First-principles data

YNb$_6$Sn$_6$ [P6/mmm], aluminum at the tin position (Al$_\text{Sn}$) (site 2 of 3), 16.7% Al substitution / DFT (PBE) / DOS within ~0.4 eV of E$_F$ 0.505 states/eV per atom
ZrSnTe [P4/nmm], neutral tin monovacancy (V$_\text{Sn}$), 24-atom supercell, referenced to the pure elements / RPBE (remark: doubtful: it includes the strain energy of another functional's geometry) / defect formation energy 0.57 eV
ordered Ga$_{0.8}$Al$_{0.2}$As [I-4], (100)-oriented surface, film thickness 9.0 Å / DFT (PBEsol) / electron affinity 4.08 eV
Pt$_2$Si [Fmmm], neutral platinum monovacancy (V$_\text{Pt}$), biaxial ε$_∥$ = +1.2% on (110), 24 atoms/cell / DFT (PBEsol) / mean outward NN displacement Δr around the defect -0.036 Å / max. displacement of host atoms 0.072 Å
rutile HfO2 [P42/mnm] / SevenNet-0 (machine-learned potential) / volume 12.7 Å^3/atom; vs experiment: HfO2 (P21/c): volume 11.53 Å³/atom (diffraction)
1T-PtS$_2$, 2D slab, 3 monolayers / HSE06@PBE / electron affinity 4.78 eV
RuCoSi$_2$ [P2$_1$], (001)-oriented surface, film thickness 9.1 Å / DFT (LDA) (remark: doubtful: it includes the strain energy of another functional's geometry) / specific surface energy 2.35 J/m^2
ScInO$_3$ [R3c] / DFT (r2SCAN) / formation energy -2.81 eV/atom
A15 V$_3$Si, molybdenum at the vanadium position (Mo$_\text{V}$), substituted fraction x = 1/24 / optB88-vdW (remark: doubtful: it includes the strain energy of another functional's geometry) / energy of substitution -0.01 eV
ordered Sc$_{0.4}$In$_{0.2}$Al$_{0.4}$N [R-3m] / MACE-MPA-0+D3(BJ) (machine-learned potential) / formation energy -1.28 eV/atom
Ru$_2$ZnGe [P4/mmm] / DFT (PBEsol) / DOS within ~0.2 eV of E$_F$ 1.018 states/eV per atom / average Fermi velocity 3.653 10⁵ m/s
Mo3Sn [P63/mmc], (0001) surface, 9.3 Å film / DFT (PBEsol) / average nearest-neighbor distance 2.663 Å / slab thickness between the outermost nuclei 7.613 Å / minimum atomic pair distance r$_{min}$ 2.533 Å
InGaBiI [P6$_3$mc], (10-10)-oriented surface, film thickness 13.2 Å / PBE+D3 / ionization potential (IP) 4.85 eV
B33 ZrNi, (001)-oriented surface, film thickness 12.2 Å / DFT (PBEsol) (remark: doubtful: it includes the strain energy of another functional's geometry) / specific surface energy 2.35 J/m^2
Al$_6$AsP$_2$Sb$_3$ [Cm] / DFT (PBE) / compression modulus 60 GPa
BiSbSTe$_2$ [R3m] / PBE+D3(BJ) / formation energy -0.27 eV/atom